DFT results

* Pd4As [P-421c], (001) surface, 5.7 Å film: HSEsol DOS within ~0.2 eV of EF 0.348 states/eV per atom
* Hf3Zr2S6Te4 [P1]: optB88-vdW DOS within ~0.4 eV of EF 0.218 states/eV per atom
* Co3NiCu2 [P-6m2], (11-20) facet, t_film = 7.4 Å: GGA-PBEsol DOS within ~0.2 eV of EF 1.004 states/eV per atom, degree of spin polarisation around EF -61.21 %, largest local magnetic moment (spin contribution) 1.906 Bohr magnetons
* Se [Cmcm], (001) facet, t_film = 11.3 Å: PBEsol+D3(BJ) work function Φ 4.75 eV [measured: Se (grey, P3121): work function = 5.9 eV]
* AgBO2 [C2/c], (001) facet, t_film = 5.7 Å: GGA-PBEsol surface formation energy 0.71 J/m2
* SrZnC2N4 [P21/m], neutral zinc vacancy defect (VZn), 32-atom simulation cell, with respect to the elemental phases: rVV10 (remark: doubtful: it includes the strain energy of another functional's geometry) defect formation energy 4.37 eV
* hexagonal Ga2S3, copper substituting for gallium (CuGa) (site 1 of 2), 1 out of 12: HSE calculated widest gap in the density of states around EF 2.195 eV, calculated energy separation between the highest filled and lowest empty states 2.195 eV [measured: undoped Ga2S3 (monoclinic, Cc): band gap = 3.05 eV (single crystal, 300 K, thermoreflectance)]
* K2AgCoH6 [P-3m1]: HSE calculated band gap 3.39 eV
* Zr2RuPt3Si4 [P-4m2], scandium substituting for zirconium (ScZr), 1 out of 8: GGA-PBEsol DOS within ~0.4 eV of EF 0.368 states/eV per atom
* Zn4CdIn3Ga4 [I4mm]: PET-MAD-S 1.6 (machine-learned potential) volume per atom 19.2 Å³/atom
* La6BiAs3Te2 [P-1], K substituting for La (next to 3 As, 2 Bi and 1 Te), 1 in 18: GGA-PBEsol substitution energy E_sub 2.30 eV
* MoReS3Te [Pm]: HSE06+D3(BJ) (remark: doubtful: it includes the strain energy of another functional's geometry) formation enthalpy -0.54 eV atom⁻¹
* La4Zr3TiSi4 [I-42m]: vdW-DF2 (remark: doubtful: it includes the strain energy of another functional's geometry) mixing energy relative to LaZrSi and LaTiSi in the P4/nmm structure 7.086 meV/atom
* In2Sn5 [Immm], (100) facet, t_film = 5.0 Å: GGA-PBEsol (remark: doubtful: the cell's symmetry or starting geometry may have kept it from a lower structure) surface formation energy 0.44 J/m2
* SmRu2P2 [I4/mmm]: LDA+U DOS within ~0.4 eV of EF 0.570 states/eV per atom, degree of spin polarisation around EF 40.15 %, largest local magnetic moment (spin contribution) 5.651 Bohr magnetons
* ZnSiO3 [Ibam], molybdenum substituting for silicon (MoSi), 1 out of 8: GGA-PBEsol calculated widest gap in the density of states around EF 2.662 eV, calculated energy separation between the highest filled and lowest empty states 0.428 eV